According to DFT (PBEsol), cubic YPt2In [Fm-3m] (cell parameters taken from ScPt2In) has an electronic density of states near the Fermi level (within about 0.2 eV) of 0.414 states/eV per atom and a mean Fermi velocity ⟨vF⟩ of 8.269 10⁵ m/s.
According to DFT (PBEsol), monoclinic InGaSTe [Pm] ((001) plane strained biaxially by -2%) (remark: doubtful) has a static εr of 24.1.
According to DFT (PBEsol), tetragonal Rb2AuBr [P4/mmm] has a B0 of 16 GPa.
According to PET-OMat-S+D3(BJ) (machine-learned potential), tetragonal YTeCl [P4/nmm] has an elastic constant C44 of 32.98 GPa, a Poisson's ratio (Hill) of 0.289, a vL (polycrystal) of 4.461 km s⁻¹, a S-wave velocity of the polycrystalline material of 2.431 km s⁻¹ and a Debye temperature from elastic constants of 277.6 K.
According to rev-vdW-DF2, tetragonal zirconium monosulfide [P4/nmm] ((110) plane strained biaxially by +1.6%) has a V/N of 18.4 Å3/atom. Measurements on unstrained ZrS (P4/nmm) find a volume of 19.88 Å³/atom (diffraction).
According to HSE06+D3(BJ), 3R-WS2 [R3m] (+3.6% uniaxial strain along [11-20], other dimensions held) has a calculated direct band gap of 2.085 eV. In the lab, unstrained WS2 (3R, R3m) shows a smallest direct gap of 2.06 eV (77 K, A exciton transition energy, exciton binding not added).
At the DFT (PBEsol) level, trigonal Ti3Cu2Al3 [P3m1] shows a total magnetic moment per atom of 0.13 μB/atom.
At the DFT (PBEsol) level, hexagonal tungsten monohydride [P63/mmc] ((0001) plane strained biaxially by -4.5%) shows an electronic density of states near the Fermi level (within about 0.2 eV) of 0.407 states/eV per atom, a mean Fermi velocity ⟨vF⟩ of 5.046 10⁵ m/s, an E_strained − E_unstrained of 73.32 meV/atom and an average in-plane normal stress (+ tensile, − compressive) of -31.96 GPa.
According to DFT (PBEsol), rhombohedral CdHg2Zn2S5 [R3m] has a B0 of 65 GPa.
According to HISS, rhombohedral Hf3P4 [R-3m] has a min. optical phonon freq. at Γ (imag. as negative) of -47.77 1/cm.
According to HSE06 hybrid DFT, Ti2AgCu [P4mm] has an elastic constant C13 of 110.9 GPa, an elastic constant C33 of 165.1 GPa, an elastic constant C44 of 82.01 GPa, a Poisson's ratio (Hill) of 0.303, a vL (polycrystal) of 5.454 km s⁻¹ and a S-wave velocity of the polycrystalline material of 2.897 km s⁻¹.
At the SevenNet-0 (machine-learned potential) level, CdCuOS [P4/nmm] (-0.75% biaxial strain in the (100) plane) shows an E_strained − E_unstrained of 0.592 meV/atom and an average in-plane normal stress (+ tensile, − compressive) of -0.800 GPa.